Computed values

revPBE+D3(BJ) gives In₂Ga₂PAs₂Sb (Pmm2, #25) (+1.6% [001] uniaxial strain, lateral dimensions fixed) a calculated band gap of 0.0 eV.
Measurements on Ti (P63/mmc) find a volume of 17.66 Å³/atom (diffraction). GFN1-xTB (tight binding) predicts that Ti (titanium) (I4/mmm, #139) has a volume of 18 Å³ per atom.